crystal, space group, case, expt., method, remark, result
CdI2-type hafnium diselenide, -, "two-dimensional crystal, 3 layers", -, HSE06@PBE, -, CBM depth below vacuum 4.73 eV
TaNbWSe2S4, Cm, -, -, SevenNet-l3i5 (machine-learned potential), doubtful: it includes the strain energy of another functional's geometry, TaNbWS6–TaNbWSe6 mixing energy (Cm endmembers as reference) -0.446 meV per atom
Sb2Se2Te, "R-3m, no. 166", "Bi_Te, 1 in 7", -, PBE+D3(BJ), -, "unit cell dimension a 4.106 Å; cell parameter along the c axis 28.53 Å; doped-site bond distance d_avg, averaged over the 6 nearest neighbours 3.113 Å; lattice volume change on a per-atom basis -0.388 %"
In4TeSe2S, -, sheet, -, r²SCAN, doubtful, CBM depth below vacuum 4.31 eV
NiCu(11-20), "P-6m2, no. 187", 7.4 Å film, -, PBEsol, -, mean NN distance 2.384 Å; height difference between the highest and lowest nuclei in the film 6.121 Å; shortest interatomic distance d_min 2.330 Å
GaAlSb2(11-20), "R3m, no. 160", 4.3 Å film, -, LDA, -, CBM depth below vacuum 3.80 eV
ScIn2AlN4, -, "film with its surfaces parallel to the (010) planes, about 8 Å thick (on the ordered crystal's own axes), with Sb for the outermost N", -, PBEsol, -, mean NN distance 2.058 Å; thickness d from the bottommost to the topmost atom 9.201 Å; nearest-neighbour separation between a substitutional atom and the host film 2.764 Å
W3MoS4O4, "Cm, no. 8", -, -, PET-MAD-S 1.6+D3(BJ) (machine-learned potential), -, volume per atom 14.9 A^3/atom
GeSi4C, "P3m1, no. 156", "neutral C_i, 24-atom cell", -, GFN1-xTB (tight binding), -, electronic DOS in a window of about ±0.4 eV centered on the Fermi energy 0.315 states/eV per atom
Ga2TeSe, "R3m, no. 160", "two-dimensional crystal, 1 layer", "GaTe0.5Se0.5 (alloy, monoclinic, C2/m): band gap 1.8 eV (nanostructure, photoluminescence)", r2SCAN+D3(BJ), -, calculated Eg 1.69 eV
Zn3Cd2HgS6, P1, -, -, PBE, -, volume per atom 23.1 A^3/atom
GaAl5N6, "Cm, no. 8", "Sn_Al (site 5 of 5), 10% Sn", -, LDA, -, "unit cell dimension a 11.52 Å; b-axis lattice constant 3.133 Å; cell parameter along the c axis 7.478 Å; doped-site bond distance d_avg, averaged over the 4 nearest neighbours 2.124 Å; lattice volume change on a per-atom basis 4.335 %"
brookite (titanium dioxide), -, "(010) surface, 13.8 Å film", "TiO2 (brookite, Pbca): mean surface energy 1 J/m² (calorimetry)", PBEsol, -, surface energy per unit area 1.02 J m-2
fluorite-type Al2Cu(111), -, 6.6 Å film, -, PBEsol, -, surface energy per unit area 1.39 J m-2
Pb7S6Se, C2/m, -, -, r²SCAN, -, calculated Eg 0.68 eV
HfCoNiSi2, C2/m, "Ge substituting for Si (next to 3 Co, 1 Ni and 1 Si), 1 in 12", -, PBEsol, -, electronic DOS in a window of about ±0.4 eV centered on the Fermi energy 0.631 states/eV per atom
layered perovskite KLaTiO4(100), -, 3.8 Å film, -, MACE-MPA-0+D3(BJ) (machine-learned potential), -, surface energy per unit area 0.92 J m-2
beta-triniobium octabromide, -, "two-dimensional crystal, 3 layers", "bulk Nb3Br8 (layer-dimerized low-temperature phase, R-3m): optical gap 0.37 eV (single crystal, FTIR transmission spectroscopy)", PBE+D3(BJ), -, calculated Eg 0.00 eV
FePd, R-3m, -, "Fe0.5Pd0.5 (alloy, Fm-3m): saturation moment per atom 1.586 μB", LDA, -, total magnetic moment per atom 1.58 μ_B/atom
PbGe3, P-4m2, -, -, PBE+rVV10L, -, electronic DOS in a window of about ±0.4 eV centered on the Fermi energy 0.165 states/eV per atom
α-silicon nitride, "P31c, no. 159", "C_N (site 4 of 4), 1 in 16", -, PBE, -, net spin magnetic moment per cell 1 Bohr magnetons; maximum site-projected spin moment 0.388 Bohr magnetons
CdAlGaS4, "P2, no. 3", "Sb_Cd (site 2 of 2), 1 in 4", -, PBE, -, substitutional energy 2.69 eV
GeSb2STe3, R3m, "sheet, 2 layers", -, r2SCAN+rVV10, doubtful, VBM depth below vacuum 4.06 eV
MgCo2S4 (magnesium cobalt sulfide), "Fd-3m, no. 227", "I_S, 1 in 16", -, PBEsol, doubtful, net spin magnetic moment per cell 0.194 Bohr magnetons; maximum site-projected spin moment 0.043 Bohr magnetons